Computed values

Q: What does PET-OMat-S (machine-learned potential) give for Be2STe (I-42d) (+3.6% biaxial strain in the (001) plane)?
A: The cell volume per atom is 18.9 Å³ per atom.

Task: estimate the DFT-r2SCAN result for BaPdZn2 (R3m).
Answer: E<sub>f</sub> -0.46 eV/atom

Task: estimate the DFT-r2SCAN result for RuNbVTa (P4mm).
Answer: softest optical mode frequency at q = 0 (negative if unstable) 136.3 cm⁻¹

Task: estimate the LAK result for ordered KNaSe<sub>0.5</sub>Te<sub>0.5</sub> (P4mm).
Answer: cell volume per atom 31.8 Å³ per atom

Experimentally, Lu2Si2O7 (C2/m) has a Young's modulus of 178 GPa.
Q: What does SevenNet-0 (machine-learned potential) give for Lu<sub>2</sub>Si<sub>2</sub>O<sub>7</sub> (P2<sub>1</sub>/c)?
A: The G<sub>VRH</sub> is 67.74 GPa, the isotropic Young's modulus in the Voigt–Reuss–Hill (VRH) scheme is 175.0 GPa, the Poisson's ratio (Voigt–Reuss–Hill average) is 0.292, the longitudinal sound speed in the polycrystalline material is 6.088 km s⁻¹, the isotropic aggregate V<sub>S</sub> is 3.301 km s⁻¹ and the Debye temperature from elastic constants is 471.5 K.

Q: What does DFT-r2SCAN give for ScRuCo2C (P4/mmm) (-2% biaxial strain in the (001) plane)?
A: The length of lattice vector a is 3.760 Å, the c is 4.062 Å, the ρ is 7.976 g cm⁻³, the average nearest-neighbor distance ⟨d<sub>NN</sub>⟩ is 2.066 Å, the d<sub>min</sub>(Ru–first shell) is 2.031 Å and the longest Ru bond length in the first coordination shell is 2.031 Å.

Q: What does DFT-HSE06 give for Au<sub>8</sub>Ni (I4/mmm)?
A: The E<sub>f</sub> is 0.06 eV/atom.

Q: What does DFT-r2SCAN give for TaScMg (P3m1)?
A: The ρ is 6.601 g cm⁻³, the average nearest-neighbor distance ⟨d<sub>NN</sub>⟩ is 2.993 Å, the length of lattice vector a is 3.088 Å, the c is 7.623 Å and the mean distance between the tantalum site and the 12 closest atoms is 3.050 Å.

Q: What does DFT-HSE06 give for LaKSe<sub>2</sub> (P6<sub>3</sub>/mmc)?
A: The calculated bandgap energy is 3.03 eV.

Q: What does DFT-PBEsol give for Cu<sub>2</sub>PtTi (P4/mmm)?
A: The B<sub>0</sub> is 184 GPa.

Q: What does DFT-HSE06 give for ordered Sn<sub>0.375</sub>Si<sub>0.125</sub>Ge<sub>0.5</sub> (Amm2) (+1% biaxial strain in the (100) plane)?
A: The cell volume per atom is 27.3 Å³ per atom.

Task: estimate the DFT-r2SCAN result for Zn<sub>2</sub>CdS<sub>2</sub>Te (P3m1).
Answer: electron band mass 0.15 m_0

Task: estimate the DFT-HSE06 result for Tl<sub>2</sub>VF<sub>4</sub> (I4/mmm).
Answer: cell volume per atom 17.8 Å³ per atom

Q: What does DFT-PBEsol give for Ga5AlP2As4 (R3)?
A: The electron band mass is 0.10 m_0.

Task: estimate the DFT-r2SCAN result for GaAl2N2P (P21).
Answer: calculated bandgap energy 3.15 eV

Q: What does SevenNet-l3i5 (machine-learned potential) give for Cu2CoHfSe4 (I-42m)?
A: The G<sub>VRH</sub> is 7.51 GPa, the isotropic Young's modulus in the Voigt–Reuss–Hill (VRH) scheme is 21.44 GPa, the highest zone-center phonon frequency of the computed cell is 208.4 cm⁻¹ and the Poisson's ratio (Voigt–Reuss–Hill average) is 0.428.

Task: estimate the DFT-r2SCAN result for AgZn (P4/nmm).
Answer: ρλ along the c-axis 8.970 10⁻¹⁶ Ω m²

Task: estimate the DFT-PBEsol result for Co<sub>2</sub>RuGeSi<sub>2</sub> (P4mm).
Answer: softest optical mode frequency at q = 0 (negative if unstable) 98.56 cm⁻¹

Q: What does PET-OMAD-S (machine-learned potential) give for GaY<sub>2</sub>Sb<sub>4</sub> (P-4m2)?
A: The cell volume per atom is 26.0 Å³ per atom.

Q: What does r2SCAN+D4 give for La<sub>4</sub>Ba<sub>2</sub>S<sub>5</sub>O<sub>3</sub> (Cm)?
A: The average ε<sub>∞</sub> is 4.513 and the orientationally averaged refractive index in the long-wavelength limit is 2.124.

Task: estimate the PET-OMat-S (machine-learned potential) result for ZrTlS<sub>2</sub>Cl (P2<sub>1</sub>/m).
Answer: B<sub>0</sub> 27 GPa

Task: estimate the DFT-PBEsol result for ordered MgSn<sub>0.5</sub>Si<sub>0.5</sub>P<sub>2</sub> (I-4).
Answer: static dielectric constant 11.8

Task: estimate the DFT-HSE06 result for LiLaSTe (R-3m) (+0.75% biaxial strain in the (10-10) plane).
Answer: cell volume per atom 27.8 Å³ per atom

Q: What does BEEF-vdW give for Al<sub>5</sub>Ni<sub>4</sub>Nb (P4/mmm)?
A: The calculated bandgap energy is 0.00 eV.

Task: estimate the DFT-r2SCAN result for ZrIn<sub>2</sub>F<sub>6</sub> (C2/m) (-1% uniaxial strain along [100]) (remark: doubtful: the cell may not be fully relaxed).
Answer: static dielectric constant 22.5

Q: What does PET-OMat-S (machine-learned potential) give for TaMoAuPt (Pmmm)?
A: The softest optical mode frequency at q = 0 (negative if unstable) is 75.32 cm⁻¹.

Task: estimate the DFT (LDA) result for Zn<sub>4</sub>AuZr (P6/mmm) (remark: doubtful: it includes the strain energy of another functional's geometry).
Answer: E<sub>f</sub> -0.30 eV/atom

Task: estimate the MACE-MPA-0 (machine-learned potential) result for GaTlCu<sub>2</sub>S<sub>4</sub> (I-4).
Answer: softest optical mode frequency at q = 0 (negative if unstable) 67.48 cm⁻¹

Task: estimate the DFT-r2SCAN result for Pb<sub>2</sub>MgSe<sub>3</sub> (P-3m1) (+1.2% biaxial strain in the (0001) plane).
Answer: cell volume per atom 26.8 Å³ per atom

Task: estimate the DFT-PBEsol result for Sc3InN4 (Cmmm).
Answer: calculated minimum vertical band gap 0.710 eV

Task: estimate the DFT-PBEsol result for MgScCuSn (F-43m) (on the lattice of MgScPdSn).
Answer: orientationally averaged unscreened plasma frequency 3.680 eV and ⟨ρλ⟩ (orientational average) 21.86 10⁻¹⁶ Ω m²

Task: estimate the DFT-PBEsol result for In<sub>2</sub>TaTi<sub>3</sub> (P-3m1).
Answer: electronic density of states near the Fermi level (within about 0.2 eV) 0.736 states/eV per atom, G<sub>VRH</sub> 53.61 GPa, isotropic Young's modulus in the Voigt–Reuss–Hill (VRH) scheme 141.5 GPa, C<sub>11</sub> 207.7 GPa, C<sub>12</sub> 119.0 GPa and C<sub>13</sub> 71.26 GPa